| formula | symmetry | case | method | remark | result | expt. |
|---|---|---|---|---|---|---|
| Na3Cl2Br | I4/mmm | (110) facet, 8.6 Å thick | PBE0@PBE | - | computed smallest direct gap 6.706 eV | - |
| Zn2Sc | I41/amd | - | PET-OMat-S (machine-learned potential) | - | elastic constant C44 32.53 GPa | - |
| TiHf3S4Se4 | P3m1 | neutral Se vacancy (VSe) (site 3 of 4), 48 atoms per supercell | r2SCAN | - | net spin magnetization integrated over the cell 2 μ_B; maximum local spin moment 0.514 μ_B | - |
| MnMg4O5 | R-3m | - | PBE | - | maximum local spin moment 4.434 μ_B | - |
| TaNb2Al9 | Immm | - | MACE-MPA-0 (machine-learned potential) | - | lowest optical phonon frequency at Γ (imaginary shown as negative) 155.7 cm^-1 | - |
| NiTiZrSi3 | Amm2 | - | PET-OMat-S (machine-learned potential) | - | lowest optical phonon frequency at Γ (imaginary shown as negative) 115.1 cm^-1 | - |
| Y2TaNbO8 | P2 | neutral Ta interstitial, 24-atom cell | PBE0 | doubtful: the k-mesh, or the interpolation on it, may be too coarse | computed widest band gap in the vicinity of the Fermi level 2.957 eV; computed energy separation between the highest filled and lowest empty states 0.000 eV; net spin magnetization integrated over the cell 0.500 μ_B; maximum local spin moment 0.200 μ_B | - |
| rhombohedral barium titanium oxide | R3m | - | PET-OMat-S+D3(BJ) (machine-learned potential) | - | atomic volume 13.1 Å3/atom | volume 12.83 Å³/atom (diffraction) |
| PbPd2Y2 | P4/mbm | (100) facet, 11.6 Å thick | r2SCAN | - | density of states within about 0.2 eV of the Fermi energy 0.469 states/eV per atom | - |
| MgV2O6 | C2/m | (010) surface, 3.5 Å film | PBE+U | doubtful: it includes the strain energy of another functional's geometry | E_surf 0.41 J/m^2 | - |
| BiSbSe2Te | R3m | sheet, 3 layers | PBE+D3(BJ) | - | electron affinity χ 4.76 eV | - |
| weberite-type TaLa3O7 | Cmcm | - | PBEsol | - | atomic volume 14.7 Å3/atom | - |
| WVN2 | Imm2 | (100) facet, 7.0 Å thick | PBEsol | - | E_surf 2.97 J/m^2 | - |
| AlGa2InO6 | R3 | In-site Cd (CdIn), on 1 of 4 sublattice sites | PBE | - | net spin magnetization integrated over the cell 1 μ_B; maximum local spin moment 0.111 μ_B | - |
| W2VGe2Si4 | Fmmm | - | PET-MAD-S 1.6 (machine-learned potential) | without LO-TO splitting | ω_max(Γ) 416 cm^-1 | - |
| MoTaN2 | P-3m1 | neutral C interstitial (C_i), 32-atom supercell, elemental reference states | r2SCAN | doubtful: it includes the strain energy of another functional's geometry | E_f 3.44 eV | - |
| Cs2GeI6 | Fm-3m | (111) facet, 6.5 Å thick | PBE | - | WF 5.51 eV | - |
| AgKSb2S4 | C2 | (100) facet, 13.6 Å thick | PBE+D4 | doubtful: it includes the strain energy of another functional's geometry | E_surf 0.21 J/m^2 | - |
| rocksalt indium(III) nitride | - | (110) facet, 6.6 Å thick | PBE+D3 | doubtful: it includes the strain energy of another functional's geometry | E_surf 1.78 J/m^2 | - |
| W3S4Se2 | Cm | neutral S vacancy (VS) (site 3 of 4), 27-atom supercell, elemental reference states | PBE | doubtful: it includes the strain energy of another functional's geometry | E_f 3.02 eV | - |
| Mg3SeTe2 | I-4m2 | Mn substituting for Mg (next to 2 Se and 2 Te), 16.7% Mn | LAK | - | net spin magnetization integrated over the cell 5 μ_B; maximum local spin moment 4.417 μ_B | - |
| Sr | Im-3m | - | revPBE | - | computed E_gap 0.00 eV | Sr (Fm-3m): band gap 0 eV (a metal, no gap) |
| NbZr3C4 | R-3m | - | PBE | - | formation energy -0.86 eV per atom | - |
| Ni5Pd2IrSi8 | Pm | Ni-site Li (LiNi) (site 2 of 5), 10% Li doping | PBE | - | density of states within about 0.4 eV of the Fermi energy 0.320 states/eV per atom | - |